Simulation summary

PbTiCSn (Pmm2, #25) was studied in r²SCAN+rVV10 (remark: doubtful), where its average electron speed at the Fermi level equals 4.510 10⁵ m/s.

PbSnHfNbO6 (F-43m, #216) was studied in SCAN, where its mean density of states in a window of roughly ±0.2 eV centred on E_F equals 0.425 states/eV per atom.

A two-dimensional crystal of In3GaTe4 (in-plane ε_xx = ε_yy = +4.5%) was studied in DFT-LDA, where its CBM depth below vacuum equals 4.95 eV.

Within DFT (PBEsol), zinc-blende AlP (F-43m) (+3% uniaxial strain along [001], other dimensions held) is found to have a static relative permittivity of 10.7. As measured, unstrained AlP (zincblende, F-43m) has a static permittivity of 9.8.

ZrV4N5 (R-3m, #166) was studied in GFN1-xTB (tight binding) (remark: doubtful: it relaxed to a cell whose proportions differ from the given one's by over 8%; without LO-TO splitting), where its maximum zone-center phonon frequency (no LO-TO splitting) equals 512 1/cm.

Within HSE03, a two-dimensional crystal of GaSbSTe2 (remark: doubtful) is found to have an ionization potential (IP) of 5.88 eV.

Ni2PtPd (C2/m, #12) ((001) biaxial strain, ε = -1%) was studied in DFT (PBEsol), where its mean density of states in a window of roughly ±0.2 eV centred on E_F equals 1.485 states/eV per atom, its average electron speed at the Fermi level equals 2.603 10⁵ m/s, its spin polarisation of the electronic states near the Fermi level equals -66.84 %, its highest spin moment of any atom equals 0.774 μ_B, its strain energy equals 2.818 meV atom⁻¹ and its mean in-plane normal stress in the tension-positive convention equals -3.477 GPa.

Within HSE06@PBE, Ga3Al2As2Sb3 (Imm2, #44) (shear strain of +1.8% between the [001] and [010] directions) is found to have a calculated energy band gap of 0.99 eV.

Ga2AlSb2As (P3m1) was studied in WC (remark: doubtful: it includes the strain energy of another functional's geometry), where its formation energy equals -0.20 eV atom⁻¹.

Within DFT (PBEsol), AgBr (Fm-3m) (on the lattice of AgCl) (remark: without LO-TO splitting) is found to have a maximum zone-center phonon frequency (no LO-TO splitting) of 132 1/cm. When unstrained AgBr (Fm-3m) is measured, the highest zone-centre phonon is 79 cm⁻¹ (290 K, far-infrared reflection).

Ca4P2O (I4/mmm) was studied in GLLB-SC, where its electron band mass equals 0.34 m_0.

normal spinel Mg2SnO4 (Fd-3m) (at 5 GPa) was studied in DFT-LDA, where its volume equals 10.7 Å³ per atom.